hexagonal AuCuGa2O4 (gold copper gallium oxide) (P-6m2) | HSE06 | electron effective mass 0.44 electron masses
tetragonal Na2Li2SSe (P4mm) | r2SCAN | electron effective mass 0.31 electron masses
trigonal MgCd3Hg2S6 (magnesium cadmium mercury sulfide) (P3m1) | N12 | electron effective mass 0.13 electron masses
Cs2Ga2Br3Cl3 (P1) | PBEsol | electron effective mass 0.92 electron masses
In2Si4O11 (P-1) | HSE06+D3(BJ) | electron effective mass 0.60 electron masses
tetragonal Au2CuPS4 (I-4) | HSE06 | electron effective mass 0.18 electron masses
cubic Fr2NaAlF6 (francium sodium aluminum fluoride) (Fm-3m) | mTASK | electron effective mass 0.43 electron masses
cubic Sr3SnSe4 (strontium tin selenide) (Pm-3m) | MS0 | electron effective mass 0.11 electron masses
hexagonal RbZnP (rubidium zinc phosphide) (P63/mmc) | r2SCAN (remark: doubtful) | electron effective mass 0.18 electron masses
chalcopyrite BeGeN2 | HSE06 | electron effective mass 0.36 electron masses
orthorhombic CsRb3TeSe (I212121) | PBEsol+D3(BJ) | electron effective mass 0.30 electron masses
HfPbGe2O8 (P2/m) | AM05 | electron effective mass 0.21 electron masses
Bi2O2Se (Immm) | r²SCAN+D4 | electron effective mass 0.32 electron masses; vs measured: Bi2O2Se (tetragonal anti-ThCr2Si2 type, I4/mmm): electron mass = 0.17 m_e (single crystal, in the basal plane, Shubnikov-de Haas)
rhombohedral HfNF (R-3m) | r2SCAN | electron effective mass 0.95 electron masses
tetragonal Ag3CuCl4 (silver copper chloride) (I-42m) | PBEsol+U | electron effective mass 0.28 electron masses
trigonal NaSnAs (sodium tin arsenide) (P3m1) | LDA (remark: doubtful: the gap is so narrow that the bands may be inverted) | electron effective mass 0.21 electron masses